1. inverse spinel Fe₂MgO₄ [No. 74]: r2SCAN (remark: the highest polar mode's) TO(Γ) frequency 669 1/cm
2. infinite-layer NiLaO₂: PBE+D3 bulk modulus 155 GPa
3. alpha-Zr [No. 194]: PBE length of lattice vector a 3.232 Å, c 5.172 Å; vs expt.: a = 3.23, c = 5.133 Å (hcp, 298 K)
4. jacobsite (Fe₂MnO₄): PBE0 Mn spin magnetic moment m_s 3.96 μB, Fe spin magnetic moment m_s 4.03 μB; vs expt.: ordered moment = 4.6 μB (spinel, for Mn, 4.2 K, tetrahedral A-site average, about 81% Mn, rest Fe, neutron diffraction), ordered moment = 3.78 μB (spinel, for Fe, 300 K, octahedral B-site average, about 90% Fe, rest Mn, neutron diffraction)
5. Cr₂CdSe₄ spinel: r2SCAN+rVV10 bulk modulus 76 GPa; vs expt.: bulk modulus = 81 GPa (powder, 300 K, synchrotron XRD in helium)
6. Heusler Ni2TiGa [Fm-3m]: vdW-DF2 length of lattice vector a 6.029 Å; vs expt.: a = 5.88 Å (diffraction)
7. SrB₄O₇ [No. 31]: optB86b-vdW E_form -2.78 eV/atom; vs expt.: formation enthalpy = -3332.6 kJ/mol (orthorhombic, 298 K)
8. B20 MnSi: MS2 E_form -0.37 eV/atom; vs expt.: formation enthalpy = -60 kJ/mol
9. FeCr2O4 [Fd-3m]: rev-vdW-DF2 E_form -1.83 eV/atom; vs expt.: formation enthalpy = -1444.7 kJ/mol, or -2.139 eV/atom (chromite, 298 K)
10. tetragonal CsAuCl3 perovskite [I4/mmm]: PBE theoretical band-gap energy 0.92 eV
11. zircon VLuO₄, on the r2SCAN structure: an optimally tuned hybrid with spin-orbit coupling theoretical band-gap energy 5.11 eV; vs expt.: band gap = 3.79 eV (normal-incidence reflectance maximum)
12. MgSiO₃ ilmenite: revPBE E_form -2.51 eV/atom; vs expt.: formation enthalpy = -1509 kJ/mol, or -3.128 eV/atom (akimotoite, 298 K)
13. spinel Cr₂ZnS₄: LDA (remark: in its own antiferromagnetic order) net spin moment 0.00 μB/atom; vs expt.: saturation moment per atom = 0.8571 μB (single crystal, in a saturating field, 1.5 K, pulsed-field magnetisation)
14. rock salt KH: optB88-vdW length of lattice vector a 5.600 Å; vs expt.: a = 5.7 Å (B1)
15. Th₃Si₂ [No. 127]: revPBE net spin moment 0.00 μB/atom
16. calcite-type GaBO₃: LDA length of lattice vector a 4.545 Å, c 13.973 Å; vs expt.: a = 4.566, c = 14.176 Å (single crystal, 100 K, single-crystal X-ray diffraction)
17. zinc-blende InP [F-43m], on the r2SCAN+rVV10 structure: G0W0 from r2SCAN, plus r2SCAN's shift by spin-orbit coupling theoretical min. direct gap 1.42 eV; vs expt.: band gap = 1.35 eV (sphalerite, at Γ)
18. zinc blende AlSb: r2SCAN+D3 longitudinal wave velocity v_l 4.88 km s⁻¹, transverse sound velocity 2.78 km s⁻¹, characteristic Debye temperature Θ 297 K; vs expt.: longitudinal speed of sound = 4.91 km/s, transverse speed of sound = 2.84 km/s, Debye temperature = 292 K (zincblende, 300 K)
19. hexagonal InN: MS2 (remark: without LO-TO splitting) highest Γ-point phonon frequency 564 1/cm; vs expt.: InN (F-43m): highest zone-centre phonon = 457 cm⁻¹ (film, Raman scattering)
20. KYTe₂O₆ [No. 62]: PBE0 E_form -1.92 eV/atom
21. xenotime YPO₄: rev-vdW-DF2 (remark: without LO-TO splitting) highest Γ-point phonon frequency 1022 1/cm; vs expt.: highest zone-centre phonon = 1058 cm⁻¹ (Raman)
22. CaWO4 [I41/a]: PBE0 stiffness matrix element C33 124 GPa, stiffness matrix element C44 31.0 GPa, stiffness matrix element C66 39.0 GPa; vs expt.: C33 = 128 GPa (single crystal, 293 K), C44 = 33.5 GPa (tetragonal, single crystal, 298 K), C66 = 40.7 GPa (scheelite, single crystal, 298 K)
23. scheelite-type WSrO₄: HSE06+D3 highest zone-center phonon frequency with LO-TO splitting 964 1/cm
24. PbSiO₃ [No. 13]: r2SCAN+D4 cell volume per atom 14.8 Å3/atom; vs expt.: volume = 14.79 Å³/atom (diffraction)